We ran PBEsol on In3PAs2(11-20) surface [P3m1, no. 156] (6.4 Å thick layer) and found that its ionisation energy is 5.0 eV. We ran PBEsol on the (110) surface of MgLiSn [F-43m] (9.0 Å film) and found that its surface energy is 0.5 J/m2. We ran PBE on sodium lanthanum titanate (NaLaTi2O6) [I-42m, no. 121] and found that its lattice parameter along the a axis is 5.467 Å, its c-axis lattice parameter is 7.871 Å, its crystal density is 4.992 g/cm³, its average distance from each atom to its closest neighbor is 2.077 Å and its shortest interatomic distance d_min is 1.968 Å. We ran HSEsol on wurtzite cadmium oxide(11-20) surface (5.5 Å thick layer) and found that its computed band gap is 2.0 eV. As measured, bulk CdO (Fm-3m) has a band gap of 0.84 eV (100 K, thermoreflectance). We ran PBE on BaFeNiAl9 [P-6m2, no. 187] and found that its N(E) within ~0.4 eV of EF is 0.268 states/eV per atom. We ran PET-OMat-S (machine-learned potential) on the (100) surface plane of zirconia (ZrO2) [Pca2_1, no. 29] (10.5 Å thick layer) and found that its surface energy is 1.1 J/m2. In experiments on ZrO2 (monoclinic, P21/c), the mean surface energy is 1.9 J/m² (surface enthalpy, derived from calorimetric data). We ran PBE on a (001) thin film of chromium phosphide (CrP) (roughly 9 angstroms thick) (remark: doubtful) and found that its WF is 4.9 eV. When L12 Pd3Au [Pm-3m] is calculated with PBE, the volume is 16 Å³ per atom. When the (11-20) surface of Na2ClBr [R-3m] (11.9 Å film) is calculated with PBE+D4, the ionisation energy is 6.1 eV. We ran rev-vdW-DF2 on a titanium-for-hafnium substitution in HfZrSe2Te2 [P-3m1, no. 164] (substituted fraction x = 1/4) (remark: doubtful) and found that its N(E) within ~0.4 eV of EF is 0.294 states/eV per atom. We ran r2SCAN+D4 on the (010) surface of CsNC [Amm2] (11.5 Å film) and found that its computed band gap is 4.9 eV. When a neutral As vacancy in Al3PAsSb [P3m1] (24-atom cell, from the pure elements) is calculated with PBEsol, the formation enthalpy is 3.7 eV. When YAlSi(110) surface [Cmcm, no. 63] (3.7 Å thick layer) is calculated with PBE, the WF is 3.2 eV. When a lead-for-manganese substitution in MnBi2Te4 [R-3m, no. 166] (substituted fraction x = 1/4) is calculated with vdW-DF, the M_tot per cell is 15 μ_B and the highest spin magnetic moment among all atomic sites is 4.311 μ_B. When the (100) surface of GeO2 [P43212] (5.0 Å film) is calculated with vdW-DF-cx, the computed band gap is 3.2 eV. Measurements on bulk GeO2 (rutile, P42/mnm) find a band gap of 4.6 eV (single crystal, spectroscopic ellipsometry). We ran PBE+D3(BJ) on MgZnSe2(10-10) surface [P6_3mc, no. 186] (7.2 Å thick layer) and found that its electron affinity (EA) is 4.0 eV.